Computed values

* Cd$_2$SeTe (R$\bar{3}$m, #166): rev-vdW-DF2 formation energy per atom -0.37 eV per atom
* barium monosilicide (BaSi) (Cmcm, #63), cell parameters taken from BaGe: AM05 electronic density of states at the Fermi level N(E$_F$) 0.255 states/eV per atom
* Ni$_2$InSb (Immm, #71): PET-OMat-S (machine-learned potential) V/N 16.3 Å³ per atom
* corderoite (Hg$_3$S$_2$Cl$_2$), under 2 GPa: PBE+D3(BJ) V/N 23.5 Å³ per atom; vs experimental value: Hg3S2Cl2 (I213) at ambient pressure: volume = 25.52 Å³/atom (diffraction)
* SrAl$_2$HfO$_6$ (R32, #155), under 4 GPa: DFT-PBEsol conduction-band effective mass 0.68 m0
* In$_4$Se$_3$S (P3m1, #156): PBE+D3(BJ) (remark: without LO-TO splitting) highest phonon wavenumber at q = 0 (without LO–TO splitting) 262 1/cm
* Fe$_3$Co$_3$Zn$_2$C$_2$ (P4mm, #99), biaxial ε$_∥$ = -2%, (001) plane: DFT-PBEsol strain perpendicular to the (001) plane 1.045 %
* filled skutterudite CeRu4P12, at 2 GPa: DFT (LDA) wavenumber of the lowest-lying optical phonon at the Brillouin zone centre (negative if imaginary) 89.68 1/cm
* In$_2$Al$_2$SbPAs$_2$ (P1, #1), 67% unlike-species pairs, P1 ordering: DFT-r2SCAN orientationally averaged effective hole mass (harmonic average) 0.398 m0, relative energy vs. Pm ordering -1.790 meV per atom
* InGaAlN3 (Cm): PET-OMat-S+D3(BJ) (machine-learned potential) formation energy per atom -0.68 eV per atom
* GeSi$_7$ (Pm, #6): DFT-PBEsol aggregate shear-wave velocity V$_S$ 4.650 km s⁻¹, Debye temperature derived from elastic moduli 562.0 K
* Fe2CuAl (Pmmm): RPBE N(E) within ~0.2 eV of E$_F$ 0.499 states/eV per atom, mean Fermi velocity ⟨v$_F$⟩ 3.872 10⁵ m/s, spin polarization around the Fermi energy -27.37 %, largest local spin magnetic moment μ$_{spin}$ 2.264 μ_B